DFT results

## monoclinic lead lanthanum copper oxide (PbLa2CuO6) [P2_1/c]
r2SCAN meta-GGA results
spin polarisation of the current along its most favourable direction: 0.0 %
maximal altermagnetic spin-splitting energy: 0.00 eV
mean altermagnetic band splitting: 0.000 eV
altermagnetic (AM) stabilisation energy ΔE = min(E_non-AM) − min(EAM): -5.4 meV per magnetic atom

## orthorhombic Ca2AsF [Pmmn]
r2SCAN meta-GGA results
net magnetization: 0.00 μ_B/atom

## monoclinic LiBeBO3 [Cc]
r2SCAN meta-GGA results
mass per unit volume: 2.60 g/cc
signed distance to the hull of all other phases (positive above): 56 meV atom⁻¹
E_coh: 5.99 eV per atom

## RbICl [C2/m]
DFT (PBE) results
computed minimum vertical gap between the valence and conduction bands: 2.24 eV

## tetragonal manganese platinum silicide (MnPt3Si) [P4/nmm]
DFT (PBE) results
mean atomic volume: 15.3 A^3/atom

## RbHg2F6 [P4/m]
r2SCAN meta-GGA results
mean atomic volume: 19.3 A^3/atom

## rhombohedral Sr2NF [R-3m]
HSEsol results
computed minimum vertical gap between the valence and conduction bands: 2.80 eV
mass per unit volume: 4.73 g/cc
signed distance to the hull of all other phases (positive above): -46 meV atom⁻¹

## SrFe2P2 [I4/mmm]
r2SCAN+rVV10 results
ΔEf: -0.80 eV per atom

## orthorhombic Zr2Pt intermetallic [Pnma], no spin
r2SCAN meta-GGA results
ΔEf: -0.81 eV per atom

## Gd4CH2Se3 [P63/mmc]
DFT (PBE) results
maximum local moment m_max: 6.89 Bohr magnetons
magnetization: 0.00 T
magnetic energy difference ΔE = E_other − EFM (lowest-energy other order): -2 meV per magnetic atom

## cubic NaScPt2 intermetallic [Fm-3m]
r2SCAN meta-GGA results
net magnetization: 0.00 μ_B/atom

## LiO3 [Fdd2]
r2SCAN meta-GGA results
mean atomic volume: 11.9 A^3/atom
measured: LiO3 (Imm2): volume = 9.78 Å³/atom (diffraction)

## tetragonal barium copper zinc phosphide (BaCuZnP2) [I-4m2]
r2SCAN meta-GGA results
mean atomic volume: 20.2 A^3/atom

## perovskite KNiF3
DFT (HSE06) results
HSE06 band gap before the G0W0 quasiparticle correction: 6.22 eV

## orthorhombic Ba4NBr4F [I222]
r2SCAN+rVV10 results
mass per unit volume: 4.73 g/cc
signed distance to the hull of all other phases (positive above): 6 meV atom⁻¹
E_coh: 4.45 eV per atom

## EuTe [P63/mmc]
r2SCAN+D3 results
net magnetization: 3.50 μ_B/atom

## tetragonal strontium iridium germanide (SrIr2Ge2) [I4/mmm]
r2SCAN meta-GGA results
mean atomic volume: 19.0 A^3/atom

## orthorhombic francium manganese fluoride (Fr2MnF5) [Cmc2_1]
r2SCAN+U+rVV10 results
mass per unit volume: 5.58 g/cc
signed distance to the hull of all other phases (positive above): 25 meV atom⁻¹

## monoclinic thallium lead bromide (Tl2PbBr6) [P2_1/c], no spin
HSEsol results
computed band gap Eg: 1.21 eV

## trigonal CuGaP2S6 [P-31c]
r2SCAN+rVV10 results
mean atomic volume: 19.3 A^3/atom

## Tl2PbBr4 [I-42d]
r2SCAN+rVV10 results
ΔEf: -0.99 eV per atom

## LiLaGeO4 [I-4]
r2SCAN meta-GGA results
ΔEf: -2.66 eV per atom

## (C12H8Cl)Cl [P-1]
r2SCAN+D4 results
ΔEf: 0.04 eV per atom

## triclinic (POCl3)(PO2Cl3) [P1]
r2SCAN+D4 results
mean atomic volume: 24.5 A^3/atom